Within DFT (PBEsol), hexagonal Nb₃Se₄ (No. 176) is found to have a lattice constant a of 9.993 Å and a unit-cell parameter c of 3.427 Å. When Nb3Se4 (P63/m) is measured, a = 10.007, c = 3.467 Å (diffraction).
Within r2SCAN meta-GGA, VCu2 (Immm) is found to have a lattice constant a of 2.455 Å, a lattice parameter b of 3.879 Å, a unit-cell parameter c of 7.564 Å, a crystal density of 8.209 g/cm^3, a mean nearest-neighbour (NN) spacing of 2.455 Å and a mean V–neighbor distance (12 nearest neighbors) of 2.577 Å.
rhombohedral AlCa₂Rh₃ (No. 166) was studied in r2SCAN meta-GGA, where its lattice constant a equals 5.551 Å and its unit-cell parameter c equals 11.96 Å.
Within r2SCAN+D3(BJ), Ba(Rb) in monoclinic Br₄NbORb (No. 5) (1 of 4 replaced) is found to have a lattice constant a of 13.21 Å, a lattice parameter b of 4.052 Å, a unit-cell parameter c of 7.699 Å, a doped-site bond distance d_avg, averaged over the 8 nearest neighbours of 3.340 Å and a relative change in volume per atom of -1.230 %.
Within r2SCAN meta-GGA, tetragonal Al₄CoCu₂Ru (No. 99) is found to have a lattice constant a of 2.964 Å and a unit-cell parameter c of 11.54 Å.
Within HSE06 hybrid DFT, Ba(Rb) in rhombohedral RbSTl (No. 160) (1 of 12 replaced) is found to have a lattice constant a of 4.493 Å, a unit-cell parameter c of 18.60 Å, a doped-site bond distance d_avg, averaged over the 3 nearest neighbours of 2.987 Å and a relative change in volume per atom of 2.601 %.
Within r2SCAN meta-GGA, Mo(W) (site 1 of 2) in rhombohedral Mg₃O₆W (No. 148) (1 of 4 replaced) is found to have a lattice constant a of 8.620 Å, a unit-cell parameter c of 10.13 Å, a doped-site bond distance d_avg, averaged over the 6 nearest neighbours of 1.910 Å and a relative change in volume per atom of -0.191 %.
Within r2SCAN meta-GGA, monoclinic CuInSTe (No. 9) is found to have a lattice constant a of 8.303 Å, a lattice parameter b of 8.308 Å and a unit-cell parameter c of 7.200 Å.
Within r2SCAN meta-GGA, Fe(W) (next to 2 Ge and 8 Si) in tetragonal GeMoSi₃W (No. 123) (1 of 8 replaced) is found to have a lattice constant a of 3.231 Å, a unit-cell parameter c of 15.80 Å, a doped-site bond distance d_avg, averaged over the 10 nearest neighbours of 2.602 Å and a relative change in volume per atom of -0.402 %.
Within r2SCAN meta-GGA, orthorhombic MgScZn₃ (No. 63) is found to have a lattice constant a of 3.172 Å, a lattice parameter b of 25.20 Å, a unit-cell parameter c of 4.342 Å, a crystal density of 5.078 g/cm^3, a mean nearest-neighbour (NN) spacing of 2.643 Å and a shortest interatomic distance d_min of 2.469 Å.
Cu(Os) in orthorhombic B₄OsPu (No. 65) (1 of 4 replaced) was studied in DFT (PBEsol) (remark: not the ground state), where its lattice constant a equals 7.298 Å, its lattice parameter b equals 9.351 Å, its unit-cell parameter c equals 3.495 Å, its doped-site bond distance d_avg, averaged over the 10 nearest neighbours equals 2.341 Å and its relative change in volume per atom equals -0.642 %.
Within r2SCAN meta-GGA, Ga(Ge) in cubic GePd₇ (No. 225) (1 of 4 replaced) is found to have a lattice constant a of 7.807 Å, a doped-site bond distance d_avg, averaged over the 12 nearest neighbours of 2.758 Å and a relative change in volume per atom of -0.116 %.